DFT results

formula  symmetry  system  measured  functional  remark  result
KMg2GaO4  I-42m  -  -  MACE-MPA-0 (machine-learned potential)  -  lowest optical phonon frequency at Γ (imaginary shown as negative) 155.6 cm^-1
YZrAl₄  F4̄3m, cubic  -  -  PET-MAD-S 1.6 (machine-learned potential)  -  average volume per atom 19 Å³ per atom
Ba₃As₂  P3̄m1, trigonal  -  -  HSE06  -  formation energy per atom -1.2 eV per atom
GaAlBSb₃  Imm2, orthorhombic  -  -  PBEsol+D3(BJ)-ATM  -  lowest optical phonon frequency at Γ (imaginary shown as negative) 47.64 cm^-1
TiMoSb  I4mm  -  -  PBEsol  -  intrinsic resistivity at 300 K 48 μΩ·cm
LiCuSc₂Te₄  I4̄2m, tetragonal  -  -  LDA  -  Debye temperature from elastic constants 125.1 K
Na₂SrOsO₆  Fm3̄m, cubic  -  -  r2SCAN  doubtful  direction-averaged hole mass m_h (harmonic mean) 2.866 m0
Na₄Cu₂PSb  Amm2, orthorhombic  -  -  r²SCAN+SOC  -  direction-averaged hole mass m_h (harmonic mean) 0.547 m0
GaS  Pnnm, orthorhombic  -  GaS (P63/mmc): volume = 21.57 Å³/atom (diffraction)  SCAN+rVV10  -  average volume per atom 22 Å³ per atom
Ti₃Ag  Pm3̄n, cubic  (001) in-plane biaxial strain of -3%  unstrained Ti3Ag (P4/mmm): volume = 17.31 Å³/atom (diffraction)  HISS  -  average volume per atom 16 Å³ per atom
BaSb₂O₆  C2/m, monoclinic  -  -  LDA  -  formation energy per atom -2.1 eV per atom
Ga₂AlPAs₂  P3m1, trigonal  at a pressure of 4 GPa  -  PBEsol  -  average volume per atom 21 Å³ per atom
AlB₄P₄Sb  I4̄, tetragonal  -  -  PBEsol  -  average volume per atom 14 Å³ per atom
Ta₂Au  I4/mcm, tetragonal  lattice fixed to that of Zr₂Au  -  LDA  -  calculated band-gap energy 0.0 eV
Lu₆CoRhNi₄  I4/mmm, tetragonal  -  -  PBEsol+DMFT  -  calculated band-gap energy 0.0 eV
Te₄As₃PSe₂  Cm, monoclinic  -  -  r²SCAN+D3(BJ)  -  electron effective mass 0.12 m0